Ba2 Cu1 Pt1 Zn6 [R-3m, #166] by PET-OMat-S (machine-learned potential) -> bulk elastic modulus 55 GPa
Al1 Ca1 Mg1 Pt2(100) slab [I-4m2, #119], 12.3 Å thin film by DFT-LDA -> N(E) within ~0.2 eV of EF 0.399 states/eV per atom
I1 N1 Th1 [P4/nmm, #129], ultrathin sheet, N = 2 layers by TASK -> electron affinity χ 2.5 eV
Ag1 Al1 Ga3 [P63mc, #186], neutral V_Ga (next to 3 Al and 9 Ga), 40-atom supercell by HSE -> N(E) within ~0.4 eV of EF 0.301 states/eV per atom
ScCr6Ge6 [P6/mmm], (10-11) surface, 11.5 Å film by GGA-PBEsol (remark: doubtful: the cells may be in different spin or electronic states, so their differences needn't come from the stated change) -> γ_surf 2.0 J m-2
Heusler TiCu2Al, Ga_Al, 1 out of 8 by HSE -> N(E) within ~0.4 eV of EF 0.332 states/eV per atom
SrMg2H6 [P-31m], (10-11) surface, 10.0 Å film by LAK -> theoretical direct band gap 3.622 eV
As1 H4 K4 P3 [P1, #1] by PET-MAD-S 1.6 (machine-learned potential) -> GH 4.94 GPa, Hill-averaged Young's modulus 13.01 GPa, frequency of the highest optical mode at Γ in the computed cell 2123 1/cm, ΔE_mix vs. P1 KPH and P1 KAsH 5.213 meV/atom, Hill-averaged Poisson ratio 0.318, longitudinal acoustic velocity (polycrystalline average) 3.265 km/s
Ag2 Mg1 Se4 Ti1 [I-4, #82] by MACE-MPA-0 (machine-learned potential) -> ΔHf -0.7 eV atom⁻¹
F6 Ni1 Rh1 [P312, #149] by GGA-PBEsol -> a-axis lattice constant 4.770 Å, lattice parameter c 4.511 Å, ρ_calc 5.149 g cm⁻³, mean nearest-neighbor separation 1.938 Å, closest atom–atom distance 1.935 Å
Cr1 Fe1 V6 [P4/mmm, #123] by r²SCAN -> N(E) within ~0.4 eV of EF 1.072 states/eV per atom
LaCrP2O8 [P-3], Sn substituting for P, 1 in 6 by HSE -> substitution energy E_sub 8.0 eV
CaSn2Te3 [P-3m1], (11-20) surface, 6.7 Å film by GGA-PBEsol -> electron affinity χ 4.0 eV
Sb2 Se3(010) slab [P21/m, #11], 6.0 Å thin film by r²SCAN -> valence band maximum below the vacuum level 6.0 eV; vs experiment: Sb2 Se3 (orthorhombic, Pbnm setting, Pnma): ionisation energy 5.13 eV ((100) face, XPS valence band edge and secondary electron cut-off)
Pd3Tl2S2 [R-3m], neutral S vacancy, 28-atom cell by GGA-PBEsol -> N(E) within ~0.4 eV of EF 0.545 states/eV per atom
Co1 Ta1 Te5 [Cmcm, #63] by GGA-PBEsol -> N(E) within ~0.4 eV of EF 0.607 states/eV per atom
Pb7S3Se4 [C2/m], neutral S vacancy (site 2 of 2), 28-atom cell by r²SCAN -> theoretical largest energy gap near the Fermi level 0.434 eV, theoretical energy separation between the highest filled and lowest empty states 0.434 eV
Al2 B1 Ga4 P7 [R3m, #160], Ge_Al (site 2 of 2), 1 out of 6 by EV93 (remark: doubtful: the moment doesn't fit the electron count, so bands are partly filled on this k-mesh) -> total spin magnetic moment of the cell 0.504 Bohr magnetons, largest local spin magnetic moment μ_spin 0.070 Bohr magnetons
Ni2 Te1 Y2(11-20) slab [P-6m2, #187], 4.0 Å thin film by r²SCAN -> γ_surf 1.2 J m-2
BaP10 [Cmc21], Pb substituting for P (site 6 of 8), 1 in 60 by r²SCAN -> substitution energy E_sub 1.5 eV
La4SbTe7 [P-4m2], neutral Te vacancy (site 5 of 5), 24-atom cell by HSE -> N(E) within ~0.4 eV of EF 0.256 states/eV per atom
Sn3Si5C4Ge4 [Cm] by PET-MAD-S 1.6 (machine-learned potential) -> bulk elastic modulus 106 GPa
ZrTi2N3 [P-3m1], neutral H interstitial, 48-atom cell by GGA-PBEsol -> N(E) within ~0.4 eV of EF 0.373 states/eV per atom
Pt3 S2 Se4, ultrathin sheet by GGA-PBEsol -> valence band maximum below the vacuum level 5.8 eV